DFT results

Q: What does r2SCAN give for triclinic Al1 Au2 Cd1 Ga1 S8 Zn3 in P1?
A: The low-frequency dielectric constant is 9.4.

Experiment gives La(Mg0.5Ti0.5)O3 (alloy) a static permittivity of 27.6 (ceramic, at 7.1 GHz).
Task: estimate the r2SCAN result for rhombohedral MgLa₂TiO₆ (magnesium lanthanum titanium oxide) in R-3.
Answer: low-frequency dielectric constant 44.9

Task: estimate the PBEsol result for hexagonal Cd1 Mg1 S1 Se1 in P6₃mc.
Answer: low-frequency dielectric constant 8.5

Task: estimate the PBEsol result for monoclinic BaCa₃MgTe₅ (barium calcium magnesium telluride) in Cm.
Answer: low-frequency dielectric constant 16.0

Task: estimate the PBEsol result for tetragonal LiTaN₂ (lithium tantalum nitride) in I-42d.
Answer: low-frequency dielectric constant 11.2

Experimentally, unstrained MgSiO3 (enstatite, Pbca) has a static permittivity of 8.23.
Task: estimate the PBEsol result for magnesium metasilicate post-perovskite in Cmcm (+2% uniaxial strain along [010], other dimensions held).
Answer: low-frequency dielectric constant 15.7

Q: What does r2SCAN give for BeLi2Cl4 in I-42m?
A: The low-frequency dielectric constant is 4.4.

Task: estimate the r2SCAN result for tetragonal Cd1 S4 Se1 Zn4 in I-4m2.
Answer: low-frequency dielectric constant 9.0

Task: estimate the r2SCAN result for hexagonal Ca1 O1 Sr1 Te1 in P6₃mc.
Answer: low-frequency dielectric constant 10.9

Task: estimate the PBEsol result for tetragonal Ge2 Hf1 O8 Ti1 in I-4 (at 8 GPa).
Answer: low-frequency dielectric constant 25.1

Q: What does r2SCAN give for orthorhombic Mg2 O7 Si2 Sr1 in Imm2?
A: The low-frequency dielectric constant is 21.0.

Q: What does PBEsol give for monoclinic Ag2 Ba2 S2 Se3 Te1 Y2 in Cm?
A: The low-frequency dielectric constant is 16.7.

Task: estimate the r2SCAN result for cubic K₂PdH₆ (potassium palladium hydride) in Fm-3m (on the lattice of Rb2PdH6).
Answer: low-frequency dielectric constant 7.0

Q: What does r2SCAN give for monoclinic Br4 Hf1 I2 Rb2 in C2/m (+2.4% uniaxial strain along [010])?
A: The low-frequency dielectric constant is 7.5.

Task: estimate the PBEsol result for rhombohedral C2 Li1 Lu1 O6 in R-3 (+0.8% uniaxial strain along [0001]).
Answer: low-frequency dielectric constant 12.0

Experiment gives unstrained AgGaS2 (I-42d) a static permittivity of 8.41 (average over crystal directions).
Q: What does LDA give for chalcopyrite AgGaS2 in I-42d (+1.5% uniaxial strain along [001]) (remark: doubtful)?
A: The low-frequency dielectric constant is 10.3.

As measured, LaScO3 (Pnma) has a static permittivity of 30 (298 K).
Task: estimate the PBEsol result for rhombohedral lanthanum scandate (LaScO₃) in R-3.
Answer: low-frequency dielectric constant 23.1

Q: What does PBEsol give for orthorhombic ordered Ga₀.₅Al₀.₅N in Pmm2?
A: The low-frequency dielectric constant is 9.4.

Task: estimate the r2SCAN+D3(BJ) result for tetragonal RbMgTlF₄ (rubidium magnesium thallium fluoride) in I4mm.
Answer: low-frequency dielectric constant 12.7

Task: estimate the PBEsol result for rhombohedral Al3 B1 Ga1 P5 in R3m (-1% biaxial strain in the (0001) plane) (remark: doubtful).
Answer: low-frequency dielectric constant 11.2

Task: estimate the PBEsol result for Cs3K2AuSb2 in R-3m (+1.2% biaxial strain in the (0001) plane).
Answer: low-frequency dielectric constant 14.4

Q: What does PBEsol give for K2Y2Se3S in Cm (remark: doubtful: it relaxed to a cell whose proportions differ from the given one's by over 8%)?
A: The low-frequency dielectric constant is 12.7.

Q: What does PBEsol give for Ca5B3O9F in Cm (at 2 GPa)?
A: The low-frequency dielectric constant is 12.0.

Task: estimate the GAM result for Li3Ba2SrP3 in R32 (remark: doubtful).
Answer: low-frequency dielectric constant 34.8

Task: estimate the PBEsol result for orthorhombic Cd3 Mg2 Se2 Te3 in Imm2 (at 2 GPa) (remark: doubtful).
Answer: low-frequency dielectric constant 9.5

Q: What does r2SCAN+D3(BJ) give for PoGa2Te4 in I4/m?
A: The low-frequency dielectric constant is 18.6.

Task: estimate the PBEsol result for monoclinic As3 At3 Ca5 Sr1 in Cm (at 6 GPa).
Answer: low-frequency dielectric constant 11.7

Task: estimate the PBEsol result for trigonal Be3 S5 Se1 Zn3 in P3m1 (+2% biaxial strain in the (0001) plane).
Answer: low-frequency dielectric constant 8.7

Task: estimate the r2SCAN result for tetragonal Ge1 Li2 Mg1 Te4 in I-4 (+1% biaxial strain in the (001) plane).
Answer: low-frequency dielectric constant 8.3

Task: estimate the PBEsol result for rhombohedral Al3 B1 In1 N5 in R3m (remark: doubtful).
Answer: low-frequency dielectric constant 14.7

Measurements on unstrained Nb2O5 (amorphous) find a static permittivity of 40.
Task: estimate the r2SCAN result for monoclinic niobium pentoxide (Nb₂O₅) in C2/m (+1.6% uniaxial strain along [100]).
Answer: low-frequency dielectric constant 38.4

Task: estimate the PBEsol result for monoclinic KCl₂ (potassium chloride) in C2/m.
Answer: low-frequency dielectric constant 9.0